Mo2PtRh [#25] was studied in SevenNet-0 (machine-learned potential), where its formation energy equals -0.4 eV per atom. MoSn2S6 [R-3] was studied in rVV10, where its shear modulus (Hill average) equals 23.25 GPa, its Young's modulus (Hill average) equals 58.66 GPa, its elastic constant C11 equals 122.7 GPa, its elastic constant C12 equals 32.74 GPa, its elastic constant C13 equals 20.95 GPa and its elastic constant C33 equals 37.78 GPa. Within DFT-HSE06, Zn3Si [#47] (remark: doubtful: it includes the strain energy of another functional's geometry) is found to have a formation energy of 0.2 eV per atom. Within mBEEF, Au3Cu [#221] (-1% (110) biaxial strain) is found to have a volume of 16 Å³ per atom. In experiments on unstrained Au3Cu (Pm-3m), the volume is 15.58 Å³/atom (diffraction). Within vdW-DF-cx, HfZr2Co3Zn3In3 [Imm2] (+1.5% biaxial strain in the (001) plane) is found to have an energy relative to the unstrained cell of 2.171 meV/atom and a mean in-plane stress, positive in tension of 1.551 GPa. Within DFT-PBEsol, Re3Si [#223] is found to have a formation energy of 0.2 eV per atom. In experiments on Re3Si (phase not stated), the formation enthalpy is -51.7 kJ/mol (298 K). Within DFT-r2SCAN, YZrN2 [#123] is found to have a theoretical band gap of 0.0 eV. CaTiN2 [Pmmn] was studied in DFT-r2SCAN, where its volume equals 13 Å³ per atom. When CaTiN2 (Pmmn) is measured, the volume is 13.41 Å³/atom (293 K, diffraction). Within N12, MgHg4STe4 [#119] (+1.5% (001) biaxial strain) is found to have a lowest optical phonon at the zone centre (negative if imaginary) of 12.75 cm⁻¹. Within DFT-PBEsol, ZrPtCu2 [#123] is found to have a bulk modulus of 165 GPa. Li2TlAlSe4 [#82] (-3% biaxial strain in (001), no Poisson relaxation) was studied in DFT-HSE06, where its theoretical smallest direct gap equals 2.458 eV. Ga2GeS [R-3m] was studied in DFT-PBEsol, where its formation energy equals -0.2 eV per atom. TiPd2Zn [I4/mmm] was studied in PBEsol+SOC, where its density of states within about 0.4 eV of the Fermi level equals 0.755 states/eV per atom. Within DFT-r2SCAN, Pt4GeSi [#123] (remark: without LO-TO splitting) is found to have a highest zone-center phonon frequency of 384 cm⁻¹. Au2In3Ag [#115] was studied in DFT-HSE06, where its volume equals 23 Å³ per atom. Within DFT-r2SCAN, Hg8SeTe7 [#156] is found to have a lowest optical phonon at the zone centre (negative if imaginary) of 11.81 cm⁻¹. Within DFT-HSE06, VNbC [R3m] is found to have a lowest optical phonon at the zone centre (negative if imaginary) of 215.9 cm⁻¹. As2OSe2 [#12] was studied in r2SCAN+D3(BJ), where its density equals 5.150 g/cm³, its mean distance to the nearest neighbour equals 2.166 Å, its lattice constant a equals 10.87 Å, its lattice constant b equals 3.935 Å, its lattice constant c equals 9.991 Å and its β of the conventional cell equals 102.3 °. Ti2MoNi [#123] was studied in EAM (force field), where its shear modulus (Hill average) equals 59.97 GPa, its Young's modulus (Hill average) equals 157.3 GPa, its elastic constant C11 equals 199.7 GPa, its elastic constant C12 equals 112.6 GPa, its elastic constant C13 equals 117.7 GPa and its elastic constant C33 equals 165.0 GPa. Within DFT-HSE06, Be2Hg2STe3 [#25] (remark: without LO-TO splitting) is found to have a highest zone-center phonon frequency of 495 cm⁻¹. Within DFT-r2SCAN, GaAlAs2 [#156] (+1% (0001) biaxial strain) (remark: without LO-TO splitting) is found to have a highest zone-center phonon frequency of 356 cm⁻¹. Pt2CdGa [#123] was studied in LAK, where its volume equals 17 Å³ per atom. Within DFT-HSE06, Mg2Zn2CdS2Te3 [#8] (remark: doubtful: it includes the strain energy of another functional's geometry) is found to have an energy of mixing from Mg2Cd3S2Te3 and Mg2Zn3S2Te3 in the Imm2 structure of -0.668 meV/atom. Within DFT-PBEsol, Al2CO [P-4m2] (remark: doubtful) is found to have a mean electronic relative permittivity of 5.687 and a long-wavelength refractive index (mean over directions) of 2.385. Experimentally, Al2CO (hexagonal, P63mc) has a refractive index of 2.11 (at 589 nm, in the basal plane).